First-principles data

Q: What does LDA give for ZnCuSi (F-43m)?
A: The density of states N(E) averaged over approximately EF ± 0.2 eV is 0.289 states/eV per atom and the mean magnitude of the group velocity on the Fermi surface is 10.85 10⁵ m/s.

Task: estimate the SOGGA result for RbAgAlF6 (C2).
Answer: density of states N(E) averaged over approximately EF ± 0.2 eV 0.730 states/eV per atom

Q: What does GGA-PBEsol give for Pb3Sn3Si2 (P3m1)?
A: The density of states N(E) averaged over approximately EF ± 0.2 eV is 0.236 states/eV per atom, the modulus of rigidity (Hill average) is 17.21 GPa, the E_Hill is 45.38 GPa, the C11 is 64.37 GPa, the C12 is 32.74 GPa and the C13 is 24.99 GPa.

Task: estimate the GGA-PBEsol result for AgInSb (Fmmm).
Answer: density of states N(E) averaged over approximately EF ± 0.2 eV 0.426 states/eV per atom, direction-averaged ωp 6.987 eV and orientation-averaged ρλ product 10.44 10⁻¹⁶ Ω m²

Task: estimate the TM result for Cu4PtSr (P-6m2).
Answer: density of states N(E) averaged over approximately EF ± 0.2 eV 0.281 states/eV per atom

Q: What does PBEsol+SOC give for LaMg2 (Fd-3m) (remark: doubtful)?
A: The density of states N(E) averaged over approximately EF ± 0.2 eV is 0.970 states/eV per atom.

Q: What does WC give for Mo3AlGa2Sb3 (Fmm2) (-0.8% biaxial strain in the (100) plane)?
A: The density of states N(E) averaged over approximately EF ± 0.2 eV is 0.149 states/eV per atom.

Q: What does LDA give for MoP (Pnma)?
A: The density of states N(E) averaged over approximately EF ± 0.2 eV is 0.514 states/eV per atom.

Q: What does r²SCAN give for BaCaGeBi (Pmmm) (at the lattice parameters of BaCaSnBi)?
A: The density of states N(E) averaged over approximately EF ± 0.2 eV is 0.478 states/eV per atom and the mean magnitude of the group velocity on the Fermi surface is 7.891 10⁵ m/s.

Task: estimate the TM result for Au4TeSe5 (I4/m) (at the lattice parameters of Ag4TeSe5).
Answer: density of states N(E) averaged over approximately EF ± 0.2 eV 0.429 states/eV per atom

Task: estimate the vdW-DF-cx result for Heusler SnPd2Lu ([001]–[110] shear strain: +0.75%).
Answer: density of states N(E) averaged over approximately EF ± 0.2 eV 0.441 states/eV per atom, mean magnitude of the group velocity on the Fermi surface 5.764 10⁵ m/s, total energy per atom referenced to zero strain 0.158 meV per atom and shearing stress 0.376 GPa

Task: estimate the AM05 result for Cr5V3 (P4/mmm).
Answer: density of states N(E) averaged over approximately EF ± 0.2 eV 0.602 states/eV per atom

Task: estimate the vdW-DF2 result for ZrNb2Al2 (P4/mbm).
Answer: density of states N(E) averaged over approximately EF ± 0.2 eV 0.710 states/eV per atom

In the lab, CrSe (P63/mmc) shows an ordered moment of 2.9 μB (powder, for Cr, in the basal plane, neutron diffraction).
Task: estimate the r²SCAN+rVV10 result for NiAs-type CrSe (remark: not the ground state).
Answer: density of states N(E) averaged over approximately EF ± 0.2 eV 0.355 states/eV per atom, mean magnitude of the group velocity on the Fermi surface 3.430 10⁵ m/s, spin polarization P close to the Fermi level 97.36 % and highest spin magnetic moment among all atomic sites 3.843 Bohr magnetons

Q: What does r²SCAN+D4 give for AsP (P-3m1) (at p = 6 GPa)?
A: The density of states N(E) averaged over approximately EF ± 0.2 eV is 0.148 states/eV per atom.

Task: estimate the HISS result for Co2RuGeSi2 (P4mm).
Answer: density of states N(E) averaged over approximately EF ± 0.2 eV 0.138 states/eV per atom, spin polarization P close to the Fermi level 10.00 % and highest spin magnetic moment among all atomic sites 1.193 Bohr magnetons

Q: What does GGA-PBEsol give for TaVCB (P-6m2) (at the lattice parameters of VTaCN)?
A: The density of states N(E) averaged over approximately EF ± 0.2 eV is 0.315 states/eV per atom, the mean magnitude of the group velocity on the Fermi surface is 4.672 10⁵ m/s, the direction-averaged ωp is 4.245 eV, the ħω_p,ab is 3.623 eV, the Drude plasma energy ħω_p along the c axis is 5.274 eV and the orientation-averaged ρλ product is 13.93 10⁻¹⁶ Ω m².

Task: estimate the TM result for Nb2HfS6 (P-31m).
Answer: density of states N(E) averaged over approximately EF ± 0.2 eV 0.547 states/eV per atom

Task: estimate the WC result for AlTaHf2 (P4/mmm).
Answer: density of states N(E) averaged over approximately EF ± 0.2 eV 1.099 states/eV per atom and mean magnitude of the group velocity on the Fermi surface 2.834 10⁵ m/s

Task: estimate the HSE result for hexagonal TaB2.
Answer: density of states N(E) averaged over approximately EF ± 0.2 eV 0.279 states/eV per atom and mean magnitude of the group velocity on the Fermi surface 10.33 10⁵ m/s

Task: estimate the LAK result for In2AgNiPd (P3m1) (at p = 8 GPa).
Answer: density of states N(E) averaged over approximately EF ± 0.2 eV 0.511 states/eV per atom

Task: estimate the PBEsol+SOC result for Fe2Ni3Au (P4/mmm) (on the lattice of Fe2Ni3Cu).
Answer: density of states N(E) averaged over approximately EF ± 0.2 eV 0.707 states/eV per atom, highest spin magnetic moment among all atomic sites 2.445 Bohr magnetons and magnitude of the largest atomic orbital magnetic moment 0.048 Bohr magnetons

Q: What does LDA give for CdLa3 (Pm-3m) (remark: doubtful)?
A: The density of states N(E) averaged over approximately EF ± 0.2 eV is 1.146 states/eV per atom and the mean magnitude of the group velocity on the Fermi surface is 3.454 10⁵ m/s.

Task: estimate the r²SCAN result for Ni2ZrZn (P4/mmm).
Answer: density of states N(E) averaged over approximately EF ± 0.2 eV 0.678 states/eV per atom, mean magnitude of the group velocity on the Fermi surface 3.710 10⁵ m/s, direction-averaged ωp 4.923 eV, ħω_p,ab 5.090 eV, Drude plasma energy ħω_p along the c axis 4.569 eV and orientation-averaged ρλ product 9.556 10⁻¹⁶ Ω m²